Calculated properties

phosphonitrilic chloride (PNCl2) [P41, tetragonal] by rev-vdW-DF2 -> cell volume per atom 22 Å³ per atom; vs expt.: PNCl2 (Pnma): volume 22.48 Å³/atom (120 K, diffraction)
Tl2ZnBr4 [P21] by hybrid DFT (HSE06) -> computed band gap 4.2 eV
LiF·H2O [P2, monoclinic] by r²SCAN+rVV10 -> E_form -1.9 eV per atom
NbNi2Si2 [I4/mmm], (001) surface by PET-MAD, on a structure that it relaxed and DFT didn't -> H adsorption energy from a machine-learned potential (structure relaxed with the same potential) -0.73 eV, O adsorption energy from a machine-learned potential (structure relaxed with the same potential) -0.70 eV, ΔE_ads(H*) − ΔE_ads(O*) (MLFF energies, MLFF-optimised structures) -0.03 eV
HgSe [R-3] by r²SCAN+rVV10 -> computed Eg (direct) 0.80 eV; vs expt.: HgSe (F-43m): band gap 0.0 eV (zero-gap material)
niobium dioxide bromide (NbO2Br) [Ama2, orthorhombic] by hybrid DFT (HSE06) -> computed Eg (direct) 2.76 eV
KCuO [I4/mmm] by r²SCAN+rVV10 -> bulk elastic modulus 38 GPa
Cs3MnF7 [P4/mbm] by DFT (r2SCAN) -> computed Eg (direct) 2.78 eV
Ac2AlTiO6 [I4/mmm] by r²SCAN+U -> magnetic moment 0.0 μB per atom
uranium arsenide (UAs) [R-3m, rhombohedral] by DFT (r2SCAN) -> cell volume per atom 26 Å³ per atom; vs expt.: UAs (Fm-3m): volume 23.96 Å³/atom (diffraction)
Bi1 Pd3 [P63/mmc, hexagonal] by DFT (r2SCAN) -> magnetic moment 0.0 μB per atom
Sr2SnS4 [Ama2] by HSEsol -> computed Eg (direct) 3.62 eV, computed band-gap energy (incl. SOC) 3.58 eV, theoretical density 3.81 g cm⁻³, energy above the lowest-energy combination of other phases 8 meV per atom; vs expt.: Sr2SnS4 (orthorhombic): density 3.76 g/cm³ (calculated from X-ray cell)
Cd1 Mg1 Te4 Zn2 [I-4, tetragonal] by hybrid DFT (HSE06) -> computed band gap 2.3 eV
Sb2 Sr2 Zn1 [Ibam, orthorhombic] by r²SCAN+rVV10 -> computed band gap 0.2 eV
Er3InN [Pm-3m] by DFT (PBE) -> theoretical density 9.72 g cm⁻³, energy above the lowest-energy combination of other phases -92 meV per atom, DOS(EF) 0.38 per eV per atom
Cl4 Fe1 Ni1 [Imma, orthorhombic] by DFT (PBE) -> max. atomic moment 3.53 μB, saturation magnetization 0.54 T, abs(P(EF)) 100 %, min(E_non-FM) − EFM 6 meV per magnetic atom